MACE-MPA-0 (machine-learned potential) gives Zn4GaAl7 [R3m] a mean atomic volume of 18 A^3/atom. PBEsol predicts that trigonal GeSiCSn [P3m1] (uniaxial strain ε = +2.4% along [0001]) has a mean atomic volume of 19 A^3/atom. PET-OMAD-S (machine-learned potential) gives CdGePAs [R3m] a mean atomic volume of 24 A^3/atom. PBEsol gives trigonal Au-Pd-Sn compound AuPdSn2 [P-31m] a mean atomic volume of 21 A^3/atom. r2SCAN gives rhombohedral Ag-Cu-Ni-Al compound Ag2Cu3NiAl2 [R3m] (at a pressure of 3 GPa) a mean atomic volume of 13 A^3/atom. When Zr (P63/mmc) is measured, the volume is 23.28 Å³/atom (diffraction). SevenNet-0 (machine-learned potential) predicts that α-Zr has a mean atomic volume of 23 A^3/atom. LDA gives rhombohedral cobalt tin antimonide (CoSnSb2) [R3m] a mean atomic volume of 27 A^3/atom. PBE+D3(BJ) gives hexagonal WMoS2Te2 [P-6m2] ((0001) in-plane biaxial strain of +3%) a mean atomic volume of 21 A^3/atom. SevenNet-0 (machine-learned potential) predicts that trigonal ordered In0.5Al0.5N [P3m1] has a mean atomic volume of 13 A^3/atom. PBE predicts that cubic Pr-Ir-Ni-Ga compound Pr6IrNi6Ga16 [Fm-3m] has a mean atomic volume of 18 A^3/atom. PBE+D3(BJ) predicts that hexagonal titanium rhenium selenide (TiReSe4) [P-6m2] has a mean atomic volume of 20 A^3/atom. revPBE predicts that rhombohedral scandium aluminum nitride (ScAl5N6) [R32] has a mean atomic volume of 11 A^3/atom.